DFT results

Compound, Symmetry, System, Functional, Remark, Result, observed
tetragonal Zn2SnSiN4, I-4, -, r2SCAN+D3(BJ), -, formation enthalpy -0.55 eV atom⁻¹, -
orthorhombic BeMg4Se3Te2, Imm2, -, r2SCAN, -, lowest zone-center optical phonon frequency (negative if imaginary) 39.56 cm⁻¹; mean high-frequency relative permittivity 4.888; mean long-wavelength refractive index 2.211, -
monoclinic SrAg2GaSi, C2, -, PBEsol, doubtful: it relaxed to a cell whose proportions differ from the given one's by over 8%, density of states within about 0.4 eV of the Fermi energy 0.400 states/eV per atom; highest Γ-point phonon frequency of the simulation cell 249.4 cm⁻¹, -
monoclinic Zr4Fe2Ni2Bi3Sb, C2, -, PBEsol, without LO-TO splitting, highest phonon wavenumber at q = 0 (without LO–TO splitting) 258 cm⁻¹, -
cubic NaMoTl2F6, Fm-3m, +2% isotropic strain within the (111) plane, HSE06, -, computed band gap E_g 2.70 eV, -
tetragonal YSi2, -, uniaxial strain ε = -3% along [100], r2SCAN, -, density of states within about 0.2 eV of the Fermi energy 0.358 states/eV per atom; stress along the uniaxial loading direction (positive for tension) -2.161 GPa, -
triclinic CuC2NH2I, P-1, -, HSE06+D3, -, computed band gap E_g 1.94 eV, -
trigonal VZr3Ti2N6, P-3m1, -, vdW-DF-cx, -, density of states within about 0.4 eV of the Fermi energy 0.487 states/eV per atom, -
CaMnCl6, C2, -, LDA, -, largest atomic spin magnetic moment 2.728 Bohr magnetons, -
tetragonal MgCdTe2, P-4m2, -, LAK, -, volume per atom 36.1 Å3/atom, -
orthorhombic TaNb5Cd3Ag, Amm2, -, r2SCAN, -, mean bond length at the Nb site for 8-fold coordination 2.869 Å, -
hexagonal Ba3As2P, P-62m, -, vdW-DF3-opt1, -, formation enthalpy -1.13 eV atom⁻¹, -
tetragonal Cd5S4Te, I-4, -, r2SCAN, -, volume per atom 27.1 Å3/atom, -
Au2Cu3In, P-62m, -, PBEsol, without LO-TO splitting, highest phonon wavenumber at q = 0 (without LO–TO splitting) 209 cm⁻¹, -
tetragonal RuO2, P4_2/mnm, -, MACE-MPA-0 (machine-learned potential), -, formation enthalpy -1.17 eV atom⁻¹, formation enthalpy -72.8 kcal/mol (298 K)
3R-NbS2, R3m, "+1% biaxial strain in the (0001) plane, other dimensions held", HSE06+D3(BJ), without LO-TO splitting, highest phonon wavenumber at q = 0 (without LO–TO splitting) 409 cm⁻¹, "unstrained NbS2 (3-layer polytype, R3m): highest zone-centre phonon 450 cm⁻¹ (Raman spectroscopy)"